1. PtLi2Sb (F-43m, cubic): r2SCAN bulk modulus 89 GPa
2. Rb2LiCoH6 (P-3m1): r2SCAN bulk modulus 20 GPa
3. Zn2Au2Ag3 (Immm, orthorhombic): r2SCAN bulk modulus 112 GPa
4. WNb2Zr (P4/mmm, tetragonal): r2SCAN bulk modulus 158 GPa
5. LaBaF6 (P-1, triclinic): r2SCAN bulk modulus 60 GPa
6. PbCu4P10 (R3m, rhombohedral): r2SCAN bulk modulus 79 GPa
7. CrAlS3 (Pnma, orthorhombic): r2SCAN bulk modulus 44 GPa
8. Ir4Rh4Ni (I4/mmm, tetragonal): r2SCAN bulk modulus 311 GPa
9. InSr (Cmcm, orthorhombic): r2SCAN bulk modulus 29 GPa
10. CuIrRu (P4/nmm, tetragonal): r2SCAN bulk modulus 263 GPa
11. Al4Pd2SrBa (Amm2, orthorhombic): r2SCAN bulk modulus 56 GPa
12. Sn4CuNi (P4/mmm, tetragonal): r2SCAN bulk modulus 82 GPa
13. Sc3As2Te (I4/mmm): r2SCAN bulk modulus 82 GPa
14. double perovskite ReMnCa2O6 (P21/c, monoclinic): r²SCAN+U bulk modulus 141 GPa
15. MnCeRb2O4 (P2/m, monoclinic): r²SCAN+U bulk modulus 82 GPa
16. In2S3 (Cc, monoclinic): r²SCAN+rVV10 bulk modulus 29 GPa; vs measured: In2S3 (I41/amd): bulk modulus = 63 GPa (powder, high-pressure X-ray diffraction)